Calculated properties

* intermetallic MgSc3In2 [P-3m1], (10-10) surface plane, 12.9 Å film: PBEsol surface energy 1.33 J m⁻²
* InAl2As2Sb [I-4m2], (100) surface, 6.3 Å film: HSE03 IP 5.20 eV
* chromium gold gallium carbide (Cr4AuGaC2) [P-6m2], (11-20) surface plane, 4.3 Å film: r2SCAN net magnetic moment μ 0.90 Bohr magnetons per atom
* yttrium nickel palladium arsenide (Y2NiPdAs2) [Pmc21]: HSE06 computed energy band gap 0.00 eV
* intermetallic CrRh2 [P-62m], (10-10) surface plane, 18.4 Å film: MACE-MPA-0 (machine-learned potential) surface energy 2.14 J m⁻²
* BaAg2InSe4 [I-42m]: PET-MAD-S 1.6 (machine-learned potential) elastic modulus C44 13.88 GPa, Poisson's ratio (Voigt–Reuss–Hill average) 0.335, v_L (polycrystal) 3.324 km s⁻¹, polycrystalline transverse sound velocity 1.657 km s⁻¹, Debye temperature derived from elastic moduli 183.3 K
* Cu2Sb-type manganese aluminum germanide: r2SCAN electronic density of states near the Fermi level (within about 0.4 eV) 0.353 states/eV per atom, spin polarization near the Fermi level 32.89 %, maximum local spin moment 2.638 μ_B [experiment: ordered moment 1.4 μB (powder, for Mn, neutron diffraction)]
* Ca2SnTe3 [Immm]: PBEsol volume 31.4 Å^3/atom
* Ag7Cu2 [C2/m], (100) surface, 4.3 Å film: BEEF-vdW (remark: doubtful) electronic density of states near the Fermi level (within about 0.2 eV) 0.336 states/eV per atom
* SiGe [C2/m], (001) surface, 6.7 Å film, hydrogen-capped: PBEsol (remark: doubtful: the cell's symmetry or starting geometry may have kept it from a lower structure) z_max − z_min of the non-H nuclei in the slab 5.336 Å
* SnGeBi2Te5 [R3m], Cu_Sn, 1 in 4: r2SCAN+rVV10 lattice parameter a 4.293 Å, unit cell dimension c 54.90 Å, average distance from the dopant site to its 3 nearest neighbors 2.522 Å, atomic volume change ΔΩ/Ω_0 -1.495 %
* Mg3Sc3CuGe2 [P-62m], (10-10) surface, 6.0 Å film: PBEsol electronic density of states near the Fermi level (within about 0.2 eV) 0.548 states/eV per atom
* intermetallic Pd5Ag3 [Cmmm]: r2SCAN+rVV10 computed energy band gap 0.00 eV
* Cu3As2O8 [P-1], Mo substituting for As, 1 in 4: HSE06 (remark: not the ground state) computed energy gap between occupied and unoccupied states 1.323 eV, total spin magnetic moment of the cell 5 μ_B, maximum local spin moment 0.783 μ_B
* scandium selenide (ScSe2), Ti_Sc in a sheet, 1 in 12: HSE06 computed widest band gap in the vicinity of the Fermi level 1.226 eV, computed energy gap between occupied and unoccupied states 1.226 eV, total spin magnetic moment of the cell 1 μ_B, maximum local spin moment 0.349 μ_B
* intermetallic ScRhAu2 [I4/mmm]: r2SCAN electronic density of states near the Fermi level (within about 0.2 eV) 0.339 states/eV per atom, mean magnitude of the group velocity on the Fermi surface 4.192 10⁵ m/s
* Ga2NP [Cm], neutral Li_i, 24-atom cell: HSE06 computed widest band gap in the vicinity of the Fermi level 0.632 eV, computed energy gap between occupied and unoccupied states 0.000 eV
* intermetallic RuRhNiAl3 [P4mm], Cd_Al (next to 6 Al, 4 Ni and 4 Ru), 1 in 12: r2SCAN substitutional energy 2.44 eV
* Rb2Cd2OSe2 [C2/m], (010) surface plane, 4.3 Å film: MACE-MPA-0 (machine-learned potential) surface energy 0.31 J m⁻²
* intermetallic Y3AgZn2 [P4/mmm], (101) surface plane, 13.4 Å film: PBEsol electronic density of states near the Fermi level (within about 0.2 eV) 0.960 states/eV per atom
* cesium magnesium zinc arsenide (CsMg2Zn2As3) [P-4m2], Ba_Cs, 1 in 4: r2SCAN lattice parameter a 4.323 Å, unit cell dimension c 10.36 Å, average distance from the dopant site to its 20 nearest neighbors 4.023 Å, atomic volume change ΔΩ/Ω_0 -2.997 %
* intermetallic AgCuAl6 [Fm-3m], Co_Cu, 1 in 4: HSE06 electronic density of states near the Fermi level (within about 0.4 eV) 0.339 states/eV per atom
* Zn2Ge3O8, (100) film, about 10 Å thick (on the ordered crystal's own axes), with Mg for the outermost Zn: PBEsol computed minimum vertical band gap 2.684 eV
* intermetallic IrNi2 [I4/mmm]: PBEsol lattice parameter a 2.608 Å, unit cell dimension c 10.33 Å